Computed values

1. cubic CsF₃Tl (No. 225), (001) plane strained biaxially by +2%: PBE computed band gap 1.77 eV
2. rhombohedral O₃RuTi (No. 161): r2SCANh computed band gap 1.26 eV
3. rutile GeO₂, (001) plane strained biaxially by +2%: PBE computed band gap 1.22 eV [observed: unstrained GeO2 (rutile, P42/mnm): optical gap = 5.35 eV (direct-allowed transition)]
4. tetragonal AsF₅ (No. 87), biaxially strained by +1% in the (001) plane, cell otherwise fixed: HSE06@PBE computed band gap 5.79 eV
5. Br₂Cd, two-dimensional (2D) nanosheet: PBEsol computed band gap 3.31 eV
6. In8P7As (R3), -1.2% uniaxial strain along [0001]: PBE0@PBE (remark: doubtful: the step to a band edge, which was taken from another method's bands, may not hold here) computed band gap 0.39 eV
7. Li3Sb (Fm-3m): r2SCAN computed band gap 1.10 eV [observed: band gap = 1.25 eV (β)]
8. rhombohedral AlNb₃PtTa₃ (No. 146), (0001) plane strained biaxially by +1.5%: PBEsol computed band gap 0.00 eV
9. trigonal CGePbSi (No. 156), under 1.5 GPa pressure: LDA computed band gap 0.00 eV
10. rock-salt MgS (Fm-3m): PBE0 computed band gap 4.53 eV
11. monoclinic MnTe₂Zn (No. 8): HSE06 computed band gap 2.17 eV [observed: MnTe2Zn (alloy, F-43m): optical gap = 2.0 eV (UV-vis-NIR absorption edge)]
12. trigonal Al₃GaN₄ (No. 156), +1.6% uniaxial strain parallel to [0001]: LDA computed band gap 3.37 eV [observed: Al0.75Ga0.25N (alloy, wurtzite, P63mc): band gap = 5.25 eV (film, 300 K, deep-UV photoluminescence)]
13. trigonal GaN₃Sc₂ (No. 164), (0001) plane strained biaxially by -0.75%: TASK computed band gap 1.61 eV
14. monoclinic AsCaO₆V (No. 8), (001) plane strained biaxially by -1%: HSE06 computed band gap 3.88 eV
15. GeBiSbS4, sheet, +0.5% biaxial strain in its plane: LDA computed band gap 0.64 eV
16. wurtzite CGe, under 4.5 GPa pressure: GW (G0W0 from PBEsol) computed band gap 3.20 eV
17. HfZr2Ta3N6 (Pmm2), -0.5% biaxial strain in the (010) plane: r2SCAN+SOC computed band gap 0.00 eV
18. monoclinic AgAl₃Cu₂ (No. 10): LAK computed band gap 0.00 eV
19. trigonal La₂O₉Sc₃Y (No. 156): HSE06 computed band gap 4.62 eV
20. anti-CdCl2-type Cs₂O: HSE06 computed band gap 1.93 eV [observed: band gap = 2.0 eV]
21. orthorhombic AlAsBrCu (No. 24): PBE0 computed band gap 2.70 eV
22. monoclinic Ba₂HfO₁₂Sc₄Zr (No. 6): PBEsol computed band gap 3.34 eV
23. HfS₂, two-dimensional (2D) nanosheet, εyy = +3%, other strain components zero, y in-plane and ⊥ shortest lattice vector: PBEsol computed band gap 1.18 eV
24. orthorhombic BaO₆PbTi₂ (No. 25): PBE+U computed band gap 2.18 eV